Calculated properties

According to r2SCAN+rVV10, trigonal RuCr₂ (P3̄m1) (remark: doubtful) has a density of electronic states g(E) within roughly 0.2 eV on either side of the Fermi level of 0.992 states/eV per atom, a spin polarization P close to the Fermi level of 84.13 % and a highest spin moment of any atom of 2.613 μB. According to DFT (r2SCAN), ZnMn2TiO6 (R3) (+0.75% biaxial strain in the (0001) plane) has a volume per atom of 10.2 Å3/atom. At the DFT (r2SCAN) level, cubic Tl₃PoF (Pm3̄m) shows a bulk elastic modulus of 30 GPa. According to PET-OMat-S (machine-learned potential), Fe4Pt3Ni (C2/m) (remark: without LO-TO splitting) has a highest Γ-point phonon frequency of 238 1/cm. At the DFT (LDA) level, orthorhombic Ni₂Pt₃Fe (Cmmm) shows a density of electronic states g(E) within roughly 0.2 eV on either side of the Fermi level of 1.091 states/eV per atom, a spin polarization P close to the Fermi level of -38.11 % and a highest spin moment of any atom of 2.992 μB. At the PET-MAD-S 1.6 (machine-learned potential) level, SnGe3STeSe2 (Amm2) (remark: doubtful: the cell's symmetry or starting geometry may have kept it from a lower structure) shows an E_form of -0.17 eV per atom. At the vdW-DF-cx level, orthorhombic CoPt₂Fe (Pmmm) shows a density of electronic states g(E) within roughly 0.2 eV on either side of the Fermi level of 1.041 states/eV per atom, an average band velocity magnitude at EF of 2.989 10⁵ m/s, a spin polarization P close to the Fermi level of -61.99 % and a highest spin moment of any atom of 2.986 μB. Experiment gives unstrained CsPbBr3 (Pnma) a volume of 39.83 Å³/atom (diffraction). At the DFT (r2SCAN) level, orthorhombic caesium lead bromide (-2.4% [010] uniaxial strain) shows a volume per atom of 38.2 Å3/atom. At the DFT (r2SCAN) level, BeCu2PbTe4 (Ama2) (remark: doubtful: it includes the strain energy of another functional's geometry) shows an E_form of -0.20 eV per atom. According to DFT (LDA), hexagonal WNiSb₂ (P6₃/mmc) has a calculated bandgap energy of 0.00 eV. According to evGW@r2SCAN, tetragonal AlNi₂Hf₂As (I4̄2d) (+2% [001] uniaxial strain, lateral dimensions fixed) has a calculated bandgap energy of 1.06 eV. According to DFT (r2SCAN), orthorhombic AgPd₆Hf (Amm2) has a density of electronic states g(E) within roughly 0.4 eV on either side of the Fermi level of 0.739 states/eV per atom and an E − E(P4/mmm ordering) of 6.193 meV per atom. According to r2SCAN+D3(BJ), triclinic C₁₂H₄N₂Se₂ (P1̄) has a theoretical density of 2.173 g/cm^3, a mean nearest-neighbour (NN) spacing of 1.263 Å, a lattice parameter along the a axis of 3.885 Å, a unit-cell edge length b of 7.883 Å, a c of 16.98 Å and a ⟨dNN⟩ (Se site, 2-fold coordination) of 1.851 Å. At the DFT (PBEsol) level, Mg5SSeTe3 (R3m) (-2.4% uniaxial strain along [1-100]) shows a directionally averaged hole effective mass (harmonic mean) of 0.475 m0, a total energy per atom referenced to zero strain of 2.013 meV per atom and a σ (uniaxial, tension positive) of -0.877 GPa. According to DFT (PBEsol), tetragonal Pd₄MnTiHf₆ (I4mm) ([110]–[001] shear strain: +4.5%) (remark: not the ground state) has a net spin moment of 0.21 Bohr magnetons per atom. At the mBEEF level, tetragonal NiCuMn₂Se₄ (P4̄2m) (remark: doubtful: it includes the strain energy of another functional's geometry) shows an E_form of -0.43 eV per atom.